First-principles data

KLiO (Cmce), (001) surface, 6.4 Å film | r2SCAN+D3(BJ)-ATM | theoretical minimum direct energy gap: 2.400 eV
PbHfO3 (R-3) | HSE12s | theoretical minimum direct energy gap: 4.817 eV [expt.: PbHfO3 (perovskite, Pbam): band gap 3.4 eV (optical measurement)]
Sc3PdAl3Si2 (P31m), Sn substituting for Si, 1 in 6 | DFT-HSE06 | ΔE_sub: 0.9 eV
Au3Cu (R-3m) | DFT-r2SCAN | heat of formation: 0.0 eV per atom [expt.: Au3Cu (phase not stated): formation enthalpy -16.1 kJ/mol (298 K)]